Calculated properties

We ran DFT-LDA on a (100) slab of D022-Ga3Ti (3.8 Å thick layer) and found that its mean density of states in a window of roughly ±0.2 eV centred on E_F is 0.850 states/eV per atom.
In the lab, bulk AlAs (F-43m) shows a band gap of 2.16 eV (approximate). We ran GGA-PBEsol on a (110) slab of aluminum arsenide (AlAs) (6.1 Å thick layer) and found that its calculated bandgap is 0.33 eV.
We ran optB88-vdW on IrO4Ru in Cmmm and found that its mean density of states in a window of roughly ±0.4 eV centred on E_F is 0.505 states/eV per atom and its excess enthalpy over a mechanical mixture of P42/mnm RuO2 and P42/mnm IrO2 is -13.76 meV/atom.
When a (11-20) slab of Pb2STe in R-3m (8.9 Å thick layer) is calculated with GGA-PBE, the calculated minimum vertical band gap is 1.295 eV.
We ran r²SCAN on a V_Ta⁰ center in NNbTa in P31m (cell size N_atoms = 27) and found that its average outward breathing displacement of the defect's nearest neighbours is 0.035 Å and its largest displacement magnitude among host-lattice atoms is 0.117 Å.
When a (010) slab of CoNi3Pd2 in Amm2 (5.6 Å thick layer) is calculated with WC, the electron work function is 4.64 eV.
We ran SevenNet-0 (machine-learned potential) on a (110) slab of B2 IrY (9.6 Å thick layer) and found that its surface energy σ is 1.07 J m-2.
We ran B3LYP on AlGa2In2N6Sc in Cm and found that its calculated maximum gap around the Fermi energy is 2.844 eV and its calculated energy gap between occupied and unoccupied states is 2.844 eV.
We ran DFT-LDA on an Ag_Mg center in rutile magnesium fluoride in P4_2/mnm ((001)-oriented, in-plane biaxial strain of +1.5%, 1 of 8 sites doped) and found that its total spin magnetic moment of the cell is 1 Bohr magnetons and its highest spin moment of any atom is 0.583 Bohr magnetons.
When a Sn_As center (site 2 of 2) in Al8As2P3Sb3 in P3m1 (1 out of 6) is calculated with GGA-PBE, the a is 4.113 Å, the c-axis length is 27.35 Å, the average distance from the dopant site to its 4 nearest neighbors is 2.619 Å and the volume change per atom is 0.884 %.
Experimentally, BP (F-43m) has a smallest direct gap of 4.25 eV (film, photo- and electroreflectance). When a (10-10) slab of wurtzite boron phosphide in P6_3mc (16.5 Å thick layer) is calculated with HSE, the calculated minimum vertical band gap is 2.232 eV.
When MgTe (wurtzite, P63mc) is measured, the density is 3.85 g/cm³. When NiAs-type MgTe in P63/mmc is calculated with r²SCAN, the a is 4.208 Å, the c-axis length is 6.865 Å, the mass per unit volume is 4.792 g/cm3, the average nearest-neighbor distance is 2.975 Å and the minimum atomic pair distance r_min is 2.975 Å.